{"compound": "MnFeNiGa", "space_group": "F-43m", "system": "Cd substituting for Ga, 1 in 8", "method": "DFT-PBEsol", "density of states within about 0.4 eV of the Fermi level [states/eV per atom]": 0.781, "spin polarisation near the Fermi level [%]": 53.18, "net spin moment of the cell [μB]": 31.25, "largest spin moment on one atom [μB]": 2.812}
{"compound": "Y4BS3", "space_group": "Cmmm", "method": "DFT (r2SCAN)", "bulk modulus [GPa]": 91}
{"compound": "MnAu2Ga", "space_group": "Fm-3m", "system": "(110) surface, 8.9 Å film", "method": "optPBE-vdW", "density of states within about 0.2 eV of the Fermi level [states/eV per atom]": 0.499, "spin polarisation near the Fermi level [%]": -25.94, "largest spin moment on one atom [μB]": 4.024}
{"compound": "Pt2S8SnZr", "space_group": "P3m1", "system": "neutral interstitial lithium (Li_i), 36-atom supercell", "method": "revTPSS", "theoretical gap between filled and empty levels [eV]": 0.000}
{"compound": "Ta4Mn", "space_group": "I4/m", "system": "(110) surface, 10.2 Å film", "method": "DFT-PBEsol", "work function [eV]": 4.20}
{"compound": "Ga3RuSc", "space_group": "Pm-3m", "system": "zinc-for-gallium substitution (ZnGa) (14-fold site), 1 of 18 replaced", "method": "MS-PBEl", "remark": "doubtful: it includes the strain energy of another functional's geometry", "substitution energy [eV]": 0.29}
{"compound": "KLaO6Ti2", "space_group": "Imm2", "system": "barium-for-lanthanum substitution (BaLa), 1 of 4 replaced", "method": "N12", "remark": "doubtful: the moment doesn't fit the electron count, so bands are partly filled on this k-mesh", "net spin moment of the cell [μB]": 0.704, "largest spin moment on one atom [μB]": 0.040}
{"compound": "BiGaSnTe", "space_group": "R3m", "system": "sheet, 2 layers", "method": "r2SCAN+D3(BJ)", "remark": "doubtful", "electron affinity [eV]": 3.84}
{"compound": "NbPt3", "space_group": "Pmmn", "system": "palladium-for-platinum substitution (PdPt) (site 2 of 2), 1 of 24 replaced", "method": "TM", "density of states within about 0.4 eV of the Fermi level [states/eV per atom]": 0.596}
{"compound": "NbCrN", "space_group": "P4/nmm", "system": "neutral N interstitial, 24-atom cell, from the pure elements", "method": "DFT (r2SCAN)", "formation energy [eV]": 0.08}
{"compound": "In2MgSc3(10-10) slab", "space_group": "P-3m1", "system": "d_slab = 12.9 Å", "method": "DFT (r2SCAN)", "mean distance to the nearest neighbour [Å]": 3.001, "distance between the film's outermost nuclei [Å]": 11.69, "shortest distance between two atoms [Å]": 2.949}
{"compound": "AgF6K(11-20) slab", "space_group": "R-3m", "system": "d_slab = 3.8 Å", "method": "HSEsol", "ionization potential [eV]": 11.24}
{"compound": "AuLi2Sn2", "space_group": "Fddd", "method": "DFT (r2SCAN)", "density of states within about 0.4 eV of the Fermi level [states/eV per atom]": 0.242}
{"compound": "ZrSe2 (zirconium diselenide)", "space_group": "P-6m2", "system": "sheet, N = 5 layers", "experiment": "ZrSe2 (P-3m1): ionisation energy 6.12 eV (single crystal, (001) face, photoemission)", "method": "r2SCAN+D3(BJ)", "ionization potential [eV]": 5.82}
{"compound": "O11SrTa4", "space_group": "P6_322", "method": "TPSSh", "theoretical widest gap near the Fermi level [eV]": 4.559, "theoretical gap between filled and empty levels [eV]": 4.559}
{"compound": "zinc-blende GaAs", "space_group": "F-43m", "system": "V substituting for Ga, 1 in 16", "method": "DFT-PBEsol", "net spin moment of the cell [μB]": 2, "largest spin moment on one atom [μB]": 1.792}
{"compound": "Al7Cu", "space_group": "Fm-3m", "system": "neutral copper on the aluminum site (CuAl) (next to 10 Al and 2 Cu), 64-atom supercell", "method": "r2SCAN+D3(BJ)-ATM", "density of states within about 0.4 eV of the Fermi level [states/eV per atom]": 0.354}
{"compound": "ferric vanadate-IV(001) slab", "system": "d_slab = 4.8 Å", "method": "HISS", "remark": "not the ground state", "ionization potential [eV]": 9.65}
{"compound": "CaK2O4Sn", "space_group": "P2/m", "system": "neutral calcium on the potassium site (CaK) (site 2 of 2), 32 atoms per supercell, pure elements as reference", "method": "PET-OMat-S+D3(BJ) (machine-learned potential)", "formation energy [eV]": -1.73}
{"compound": "TiCl2", "space_group": "Fmm2", "system": "sheet, 1 layer", "method": "r2SCAN+D3(BJ)", "ionization potential [eV]": 4.35}
{"compound": "Mg6Ag2Ga", "space_group": "P-3m1", "method": "LAK", "remark": "doubtful", "density of states within about 0.4 eV of the Fermi level [states/eV per atom]": 0.259}
{"compound": "CuGeZr(001) slab", "space_group": "Pnma", "system": "d_slab = 7.3 Å", "method": "DFT (r2SCAN)", "work function [eV]": 3.40}
{"compound": "CCr2N3Ti2(11-20) slab", "space_group": "R-3m", "system": "d_slab = 5.9 Å", "method": "DFT-PBEsol", "remark": "doubtful", "net magnetic moment [μB per atom]": 0.00}
{"compound": "Cl2IRbSn(110) slab", "space_group": "P-1", "system": "d_slab = 4.6 Å", "method": "HLE16", "theoretical smallest direct gap [eV]": 4.342}
{"compound": "ordered W0.6Mo0.4S1.2Se0.8", "space_group": "Cm", "method": "PET-OMat-S+D3(BJ) (machine-learned potential)", "volume [Å³ per atom]": 18.5}
{"compound": "KRhF6", "space_group": "R-3m", "system": "(11-20) surface, 7.5 Å film", "method": "BLYP", "work function [eV]": 7.54}
{"compound": "LaCu4Ga6", "space_group": "P-6m2", "method": "DFT-PBEsol", "density of states within about 0.4 eV of the Fermi level [states/eV per atom]": 0.324}
{"compound": "Y3Pd12In", "space_group": "P4/mmm", "system": "neutral Y vacancy (site 1 of 2), 32-atom cell", "method": "DFT (r2SCAN)", "mean outward shift of the defect site's first shell of neighbours [Å]": -0.085, "largest shift of a host atom [Å]": 0.155}
{"compound": "Al2S3 (aluminium sulfide)", "space_group": "C2/m", "system": "(100) surface, d_slab = 14.9 Å", "method": "HSE12", "remark": "doubtful: it includes the strain energy of another functional's geometry", "surface energy [J/m²]": 0.19}
{"compound": "ordered In0.375Ga0.125Al0.5N", "space_group": "Cm", "method": "B3LYP", "theoretical widest gap near the Fermi level [eV]": 2.773, "theoretical gap between filled and empty levels [eV]": 2.773}
{"compound": "Mg2S6SeZn5", "space_group": "R3m", "system": "aluminum-for-zinc substitution (AlZn) (site 5 of 5), 1 of 15 replaced", "method": "DFT-PBEsol", "theoretical widest gap near the Fermi level [eV]": 1.605, "theoretical gap between filled and empty levels [eV]": 0.000}
{"compound": "ordered VSnS2.5Se1.5", "space_group": "Cm", "system": "sheet, N = 2 layers", "method": "rVV10", "net magnetic moment [μB per atom]": 0.09}